Calculated properties

CdMnTe$_{2}$ [P3m1] / hybrid DFT (HSE06) (remark: not the ground state) / calculated VBM–CBM gap 1.7 eV; vs measured: CdMnTe2 (alloy, F-43m): band gap 2.1 eV (293 K, optical absorption edge)